{"formula": "AgCuAl3", "sg": "#156", "xc": "PET-MAD-S 1.6 (machine-learned potential)", "heat of formation [eV atom⁻¹]": -0.05}
{"formula": "Y2Sc3InN6", "sg": "#8", "xc": "DFT-PBE", "remark": "doubtful: it includes the strain energy of another functional's geometry", "heat of formation [eV atom⁻¹]": -1.42}
{"formula": "In3Al3P2Sb4", "sg": "#156", "xc": "DFT-PBE", "heat of formation [eV atom⁻¹]": -0.15}
{"formula": "BaSrNb2O6", "sg": "#225", "xc": "DFT-PBEsol", "heat of formation [eV atom⁻¹]": -2.95}
{"formula": "Sn5GeN8", "sg": "Pm", "xc": "SevenNet-l3i5 (machine-learned potential)", "heat of formation [eV atom⁻¹]": 0.23}
{"formula": "CdGeBi2", "sg": "#115", "xc": "DFT-PBE", "heat of formation [eV atom⁻¹]": 0.15}
{"formula": "Al2PSb", "sg": "P3m1", "xc": "DFT-PBEsol", "heat of formation [eV atom⁻¹]": -0.25}
{"formula": "Na3LiGa4S8", "sg": "#81", "xc": "DFT-PBEsol", "heat of formation [eV atom⁻¹]": -0.97}
{"formula": "ZrSiGeO6", "sg": "P2", "xc": "DFT (LDA)", "remark": "doubtful: it includes the strain energy of another functional's geometry", "heat of formation [eV atom⁻¹]": -2.79}
{"formula": "ZnGeFe4O8", "sg": "F-43m", "xc": "PW91", "remark": "doubtful: it includes the strain energy of another functional's geometry", "heat of formation [eV atom⁻¹]": -1.44}
{"formula": "PtCdAl2", "sg": "P-3m1", "xc": "DFT-PBE", "remark": "doubtful: it includes the strain energy of another functional's geometry", "heat of formation [eV atom⁻¹]": -0.39}
{"formula": "YSc2Al3N6", "sg": "Cm", "xc": "SCAN", "remark": "doubtful: it includes the strain energy of another functional's geometry", "heat of formation [eV atom⁻¹]": -1.61}
{"formula": "InAu2Bi", "sg": "#187", "xc": "DFT-PBE", "remark": "doubtful: it includes the strain energy of another functional's geometry", "heat of formation [eV atom⁻¹]": -0.15}
{"formula": "In2Ga4ScAlO12", "sg": "#1", "xc": "MACE-MPA-0 (machine-learned potential)", "remark": "doubtful: it relaxed to a cell whose proportions differ from the given one's by over 8%", "heat of formation [eV atom⁻¹]": -2.19}
{"formula": "Ge3SSeTe", "sg": "Cm", "xc": "PET-OMAD-S (machine-learned potential)", "heat of formation [eV atom⁻¹]": -0.19}
{"formula": "NaLiCO3", "sg": "C2/m", "xc": "DFT-PBE", "heat of formation [eV atom⁻¹]": -1.75}
{"formula": "Ta2NbC3", "sg": "#71", "xc": "DFT (LDA)", "remark": "doubtful: it includes the strain energy of another functional's geometry", "heat of formation [eV atom⁻¹]": -0.66}
{"formula": "Si3Ge3N8", "sg": "#5", "xc": "PET-OMat-S+D3(BJ) (machine-learned potential)", "heat of formation [eV atom⁻¹]": -0.69}
{"formula": "TiV3O8", "sg": "P2/m", "xc": "DFT-r2SCAN", "remark": "doubtful: it includes the strain energy of another functional's geometry", "heat of formation [eV atom⁻¹]": -2.79}
{"formula": "rocksalt BaSe", "sg": "#225", "lab value": "formation enthalpy -378.7 kJ/mol (powder, 298.15 K, aqueous solution calorimetry)", "xc": "SevenNet-l3i5 (machine-learned potential)", "heat of formation [eV atom⁻¹]": -2.06}
{"formula": "NaY2ScS4", "sg": "C2/m", "xc": "vdW-DF-cx", "remark": "doubtful: it includes the strain energy of another functional's geometry", "heat of formation [eV atom⁻¹]": -2.17}
{"formula": "marcasite-type RuSb2", "sg": "Pnnm", "lab value": "formation enthalpy -50.4 kJ/mol (give or take 0.016, by direct synthesis calorimetry)", "xc": "PET-MAD-S 1.6 (machine-learned potential)", "heat of formation [eV atom⁻¹]": -0.28}
{"formula": "PdTaNbSe6", "sg": "#8", "case": "free-standing 2D crystal, 1 monolayer", "xc": "PET-OMAD-S (machine-learned potential)", "remark": "doubtful: it includes the strain energy of another functional's geometry", "heat of formation [eV atom⁻¹]": -0.71}
{"formula": "L12 VPt3", "lab value": "VPt3 (I4/mmm): formation enthalpy -110 kJ/mol, or -0.284 eV/atom (direct synthesis calorimetry at 1473 K)", "xc": "PET-OMat-S (machine-learned potential)", "heat of formation [eV atom⁻¹]": -0.44}